r²SCAN+rVV10 gives KBa8Cu8P8 (P2/m) a V/N of 25 Å^3/atom.
r2SCAN predicts that KVB2O6 (Cmc21, no. 36) has a heat of formation of -2.5 eV atom⁻¹.
r2SCAN gives Ba6PdTi23O54 (Pm, no. 6) a V/N of 12 Å^3/atom.
r²SCAN+rVV10 gives Pd2Pt4Te11 (P-3m1, no. 164) a crystallographic density D_x of 9.02 g cm⁻³, a formation energy ΔE_cp relative to the most competing phases of 91 meV per atom, a cohesive energy of 3.90 eV atom⁻¹ and a DOS(E_F) of 0.42 per eV per atom.
r2SCAN predicts that the (010) surface of Zn23Cr7TiSnN32 (Cm) (no spin) has a surface formation energy of 1.8 J m⁻².
r2SCAN gives a TaGaAs(20-3) slab (C2/m, no. 12) a surface formation energy of 1.3 J m⁻².
r²SCAN+rVV10 gives a molybdenum(VI) sulfide(201) slab (P21/m, no. 11) a workfunction of 4.5 eV.
r2SCAN gives a Sr12Ti10GeSiO36(10-1) slab (P2/m, no. 10) a surface formation energy of 1.3 J m⁻².
r2SCAN predicts that tungsten(IV) fluoride (P-1, no. 2) has a V/N of 13 Å^3/atom.
r2SCAN gives MgZrAs2 (P63mc, no. 186) a net spin moment of 0.0 μ_B/atom.
r²SCAN+rVV10 gives enargite-type copper(I) tetrathiophosphate a B_0 of 92 GPa.
r2SCAN predicts that orthorhombic platinum monogermanide has a V/N of 16 Å^3/atom. In the lab, it shows a volume of 16.14 Å³/atom (diffraction).
r²SCAN+rVV10 predicts that NaNd12Te14 (Pmm2, no. 25) (remark: 4f moments left out) has a net spin moment of 0.0 μ_B/atom.
r2SCAN gives a Mo3N(111) slab (Amm2, no. 38) a surface formation energy of 2.8 J m⁻².
r2SCAN predicts that a neutral C vacancy in UZr2C3 (P-3m1) has a change in net magnetic moment per vacancy of 0.17 μ_B.
r2SCAN predicts that Mn5Si (C2/m, no. 12) has a heat of formation of -0.1 eV atom⁻¹.
HSE06 predicts that Lu2Os2O7 (Fd-3m) has a calculated direct gap E_g^dir of 1.52 eV.
r2SCAN gives a neutral N vacancy (V_{N}) in tricalcium dinitride (C2/m, no. 12) a change in net magnetic moment per vacancy of 1 μ_B.
r2SCAN gives TiCuGaGe (Pmmm, no. 47) a V/N of 14 Å^3/atom.
r2SCAN predicts that TlTi8Sn7F48 (P4/mmm) has a V/N of 19 Å^3/atom.
r2SCAN gives a CeHfSi2O8(100) slab (I-4m2, no. 119) (on: anion) an adsorption energy of atomic hydrogen on a surface anion of -0.89 eV.
r2SCAN predicts that a H interstitial defect (H_{i}) in chalcopyrite magnesium silicon diphosphide has a volume occupied by a single inserted H atom of 0.4 Å^3.
r2SCAN predicts that Zr3Pd6In (P4/mmm) has a net spin moment of 0.0 μ_B/atom.
LDA predicts that zirconium(III) nitride (P63/mmc, no. 194) has a V/N of 12 Å^3/atom. In experiments on ZrN (Fm-3m), the volume is 11.99 Å³/atom (diffraction).
r²SCAN+rVV10 gives Ba4CaO5 (R-3m) a B_0 of 84 GPa.
r2SCAN gives Cu9O2 (P-4m2, no. 115) (remark: the magnetic order is undecided) a net spin moment of 0.0 μ_B/atom.
r2SCAN predicts that HfZrCN (P4/mmm) has a shear modulus of 195 GPa and a Young's modulus of 467 GPa.
r2SCAN gives Sc4Nb4F27 (P-1, no. 2) a formation energy ΔE_cp relative to the most competing phases of 33 meV per atom.
r2SCAN predicts that Gd3MgAlSi3O10N2 (I41/a, no. 88) has a heat of formation of -3.0 eV atom⁻¹.
r2SCAN predicts that HfZr7AgAl2Pb4N4 (Pm, no. 6) has a shear modulus of 38 GPa and a Young's modulus of 102 GPa.
r2SCAN gives ZrCoBi2 (P3m1, no. 156) a heat of formation of -0.1 eV atom⁻¹.
r2SCAN predicts that a Ni4GeAs(100) slab (P21/m, no. 11) (no spin) has a workfunction of 4.7 eV.